Compound; Symmetry; Case; Functional; Remark; Result; expt.
AuSi3Sr; I4mm, #107; -; MACE-MPA-0 (machine-learned potential); -; average volume per atom 19.8 Å^3/atom; -
Mo2NbS3Se3; P3m1, #156; neutral molybdenum antisite on the niobium site (Mo_Nb), 36-site supercell; GFN1-xTB (tight binding); -; DOS near EF (about ±0.4 eV) 0.318 states/eV per atom; -
Al2SSe; -; iodine replacing selenium (I_Se) in a sheet, 1/9 substitution; PBEsol; -; ΔE_sub 1.51 eV; -
ClCu3S3Te; Cm, #8; neutral sulfur vacancy (V_S) (site 2 of 2), biaxially strained by +0.5% in the (11-20) plane, supercell of 32 atoms, pure-element chemical potentials; PBE; -; ΔEf 0.95 eV; -
Ga3InS3Se; P3m1, #156; phosphorus replacing selenium (P_Se), 1/4 substitution; LDA; doubtful; "total magnetic moment per cell 0.444 μB; largest on-site spin moment 0.112 μB"; -
B20 CoGe; P213; Pt substituting for Co, 1 in 16; RPBE; -; theoretical electronic gap between occupied and empty levels 0.000 eV; -
InN4Sc2Y; I-4m2, #119; neutral yttrium vacancy (V_Y), 32-site supercell; PW91; doubtful: the moment doesn't fit the electron count, so bands are partly filled on this k-mesh; "total magnetic moment per cell 1.245 μB; largest on-site spin moment 0.167 μB"; -
cuprite (Cu2O); -; (111) slab, 10.0-Å-thick slab; PBE; -; ionization potential (IP) 4.85 eV; ionisation energy 5.54 eV (cuprite, simple cubic, (111) face, 300 K, photoemission with 6 eV laser light)
Hf2N6Nb3Ti; P3m1, #156; carbon replacing nitrogen (C_N) (site 1 of 6), 1/24 substitution; PBE; -; DOS near EF (about ±0.4 eV) 0.318 states/eV per atom; -
MoSeTe; Pm, #6; nanosheet, 2-layer; PBE+D3(BJ); -; cleavage energy Ecl 0.57 J m⁻²; -
FeSb2; Pnnm, #58; (001) slab, 4.7-Å-thick slab; PBE; doubtful; E_vac − EF 4.09 eV; -
CdTe; -; -; LAK; -; theoretical band gap 1.23 eV; band gap 1.47 eV (zinc blende, 298 K)